{"formula": "rhombohedral ZrTiN2", "sg": "R-3m", "xc": "r2SCAN", "formation energy from the elements [eV atom⁻¹]": -1.89}
{"formula": "ThMg2", "sg": "Fd-3m", "xc": "r2SCAN", "formation energy from the elements [eV atom⁻¹]": 0.00, "experiment": "ThMg2 (phase not stated): formation enthalpy -7.5 kcal/mol (298 K)"}
{"formula": "rock-salt SrTe", "sg": "Fm-3m", "xc": "r2SCAN", "formation energy from the elements [eV atom⁻¹]": -2.04}
{"formula": "cubic Ba2CaLaSb3", "sg": "P213", "xc": "r2SCAN+rVV10", "formation energy from the elements [eV atom⁻¹]": -1.32}
{"formula": "monoclinic TaTe3", "sg": "P21/m", "xc": "optB86b-vdW", "formation energy from the elements [eV atom⁻¹]": -0.23}
{"formula": "monoclinic CsGaTe2", "sg": "C2/c", "xc": "r2SCAN+rVV10", "formation energy from the elements [eV atom⁻¹]": -0.90}
{"formula": "hexagonal ThCl3", "sg": "P63/m", "case": "nonmagnetic calculation", "xc": "r2SCAN+rVV10", "formation energy from the elements [eV atom⁻¹]": -2.36}
{"formula": "monoclinic BaBiS2F", "sg": "P21/m", "xc": "r2SCAN+rVV10", "formation energy from the elements [eV atom⁻¹]": -2.01}
{"formula": "orthorhombic Pb2SeBr2", "sg": "Pnma", "xc": "r2SCAN+rVV10", "formation energy from the elements [eV atom⁻¹]": -0.86}
{"formula": "Zr2Be2GeSi", "sg": "P-6m2", "xc": "r2SCAN+rVV10", "formation energy from the elements [eV atom⁻¹]": -0.77}
{"formula": "rhombohedral IrBr3", "sg": "R-3", "xc": "r2SCAN+rVV10", "formation energy from the elements [eV atom⁻¹]": -0.39, "experiment": "IrBr3 (C2/m): formation enthalpy -177.8 kJ/mol (298.15 K)"}
{"formula": "dolomite-type CaSn(BO3)2", "xc": "HSE06", "formation energy from the elements [eV atom⁻¹]": -2.50}
{"formula": "anhydrite (CaSO4)", "sg": "Cmcm", "xc": "PBEsol", "formation energy from the elements [eV atom⁻¹]": -2.31, "experiment": "formation enthalpy -1434.1 kJ/mol, or -2.4772 eV/atom (orthorhombic, 298 K)"}
{"formula": "triclinic Cs6Ca5In4Cl20", "sg": "P1", "xc": "r2SCAN+rVV10", "formation energy from the elements [eV atom⁻¹]": -2.23}
{"formula": "trigonal AcBeSnH", "sg": "P3m1", "xc": "r2SCAN", "formation energy from the elements [eV atom⁻¹]": -0.63}
{"formula": "hexagonal BN", "sg": "P63/mmc", "xc": "r2SCAN+D4", "formation energy from the elements [eV atom⁻¹]": -1.39, "experiment": "formation enthalpy -250 kJ/mol (298 K, NIST-JANAF thermochemical tables)"}